DFT results

| compound | symmetry | case | theory | result | measured |
|---|---|---|---|---|---|
| L21 GaNi2V | - | - | N12 | volume 12 Å³ per atom | volume 12.23 Å³/atom (diffraction) |
| orthorhombic OPb | Pnma | -3% isotropic strain within the (100) plane | r2SCAN+rVV10 | energy relative to the unstrained cell 8.828 meV/atom | - |